Calculated properties

CAM-B3LYP gives a substitutional Pt impurity at the Cd site (Pt_Cd) in CdTe (on 1 of 16 sublattice sites) (remark: doubtful) a calculated largest spacing between adjacent energy levels near the Fermi level of 2.773 eV, a calculated energy gap between occupied and unoccupied states of 2.773 eV, a net magnetic moment of the simulation cell (spin only) of 2 μB and a max. atomic spin moment ms of 0.796 μB. As measured, undoped CdTe (cubic, F-43m) has a band gap of 1.45 eV.
DSH predicts that a substitutional Se impurity at the O site (Se_O) (site 2 of 2) in MgTa2O6 (P4_2/mnm) (on 1 of 24 sublattice sites) has a calculated largest spacing between adjacent energy levels near the Fermi level of 4.214 eV and a calculated energy gap between occupied and unoccupied states of 4.214 eV. As measured, MgTa2O6 (P42/mnm) has an optical gap of 4.28 eV (at an unstated temperature, from the absorption edge in transmission, on a single crystal).